First-principles data

When Ca4BiAs (I4mm) is calculated with MACE-MPA-0 (machine-learned potential), the atomic volume is 31 A^3/atom. When w-aluminium nitride (-0.8% axial strain in the [0001] direction) is calculated with DFT (PBE), the lowest zone-center optical phonon frequency (negative if imaginary) is 237.0 cm-1. We ran PBE+D3 on monoclinic indium(II) selenide (C2/m) (+1.5% axial strain in the [010] direction) (remark: without LO-TO splitting) and found that its highest phonon wavenumber at q = 0 (without LO–TO splitting) is 211 cm-1. In the lab, unstrained InSe (γ (3R), R3m) shows a highest zone-centre phonon of 225 cm⁻¹ (single crystal, A1 nonpolar mode, Raman scattering). When hafnon (hafnium(IV) silicate) (under +3% shear between [110] and [001]) is calculated with HSE06@PBE, the calculated E_gap is 7.4 eV. When unstrained HfSiO4 (amorphous) is measured, the band gap is 6.0 eV. When CdZnSe2 (P-4m2) is calculated with PET-OMat-S (machine-learned potential) (remark: without LO-TO splitting), the highest phonon wavenumber at q = 0 (without LO–TO splitting) is 185 cm-1. When VWSe2Te2 (P3m1) (lattice parameters set to NbWSe2Te2 values) is calculated with r2SCAN meta-GGA, the net spin moment is 0.2 Bohr magnetons per atom. We ran DFT-LDA on GeSiS2Se2 (C2) (+0.5% axial strain in the [001] direction) and found that its distance from germanium to the furthest atom in its first coordination sphere is 2.356 Å and its strain averaged over the two transverse directions is -0.093 %. When Hf2ZrVSi4 (Pmm2) is calculated with RPBE, the density of electronic states g(E) within roughly 0.2 eV on either side of the Fermi level is 0.509 states/eV per atom. We ran rev-vdW-DF2 on CuSn3O4 (P4mm) and found that its formation enthalpy is -1.2 eV atom⁻¹. We ran MACE-MPA-0 (machine-learned potential) on AuSbO2 (P3m1) and found that its atomic volume is 17 A^3/atom. When GaSb2PAs2 (I-4m2) is calculated with DFT (PBE), the calculated E_gap is 0.0 eV. When zinc tin trioxide (R32) (+2.4% (0001) biaxial strain) is calculated with HSE06@PBE, the calculated E_g^dir is 2.663 eV. In the lab, unstrained ZnSnO3 (R-3) shows an optical gap of 3.7 eV (at an unstated temperature, by optical absorption).